Within Stillinger-Weber (force field), Cd6ZnS7 in R3m is found to have a single-crystal elastic constant C44 of 37.41 GPa, a Poisson's ratio from the Hill-averaged bulk and shear moduli of 0.243, a longitudinal sound velocity vl (polycrystalline) of 5.047 km s⁻¹, a speed of sound (shear waves, polycrystal) of 2.941 km s⁻¹ and a Debye temperature derived from elastic moduli of 336.6 K.

Within PBEsol+D3(BJ), AgCN in P6mm is found to have a formation enthalpy of 0.61 eV atom⁻¹. As measured, AgCN (R3m) has a formation enthalpy of 33.8 kcal/mol (298 K).

Within SevenNet-0 (machine-learned potential), Na₂PbOTe in P4/mmm (remark: without LO-TO splitting) is found to have a top zone-centre optical mode of 278 1/cm.

Within HSEsol, Al₈P₇As in P3m1 is found to have a calculated minimum direct band gap of 2.784 eV.

Within DFT (r2SCAN), La2TlTe in Cmcm (remark: without LO-TO splitting) is found to have a top zone-centre optical mode of 142 1/cm.

Within r2SCAN-L, cubic Laves phase NbCo₂ is found to have a volume of 12.5 Å³ per atom. Experimentally, NbCo2 (Fd-3m) has a volume of 12.95 Å³/atom (diffraction).

Ti₃VAl₂N₂ (titanium vanadium aluminum nitride) in P3m1 was studied in PET-MAD-S 1.6 (machine-learned potential) (remark: without LO-TO splitting), where its top zone-centre optical mode equals 594 1/cm.

Within DFT (r2SCAN), Lu₄SnC₂Bi in P6̄m2 (remark: without LO-TO splitting) is found to have a top zone-centre optical mode of 503 1/cm.